DFT results

Compound & Symmetry & Case & Method & Result & lab value \\
\hline
Rb2AgAuC4 & P-4m2 & 2 + 2 superlattice & r2SCAN & electron effective mass 0.36 m0 & - \\
BaCa₂SnO & P4/mmm, No. 123 & - & MACE-MPA-0+D3(BJ) (machine-learned potential) & bulk modulus B0 52 GPa & - \\
ZrNiCuAl & P-3m1, No. 164 & - & MGGAC & DOS within ~0.4 eV of EF 0.494 states/eV per atom & - \\
MgAgAs & P4/nmm, No. 129 & - & PBEsol & bulk modulus B0 77 GPa & - \\
TaNbPd₆ & Pmm2, No. 25 & superlattice period 1 + 1 & MS2 & DOS within ~0.4 eV of EF 0.547 states/eV per atom & - \\
TaVIr₂ & P4/mmm, No. 123 & superlattice period 1 + 1 & vdW-DF-C09 & DOS within ~0.4 eV of EF 0.842 states/eV per atom & - \\
fluorite-type platinum dialuminide & - & - & HSE06 & average volume per atom 17.1 Å³/atom & volume 17.20 Å³/atom (diffraction) \\
FeRuSi₄ & P4/mmm, No. 123 & superlattice period 1 + 1 & r2SCAN & DOS within ~0.4 eV of EF 0.336 states/eV per atom & - \\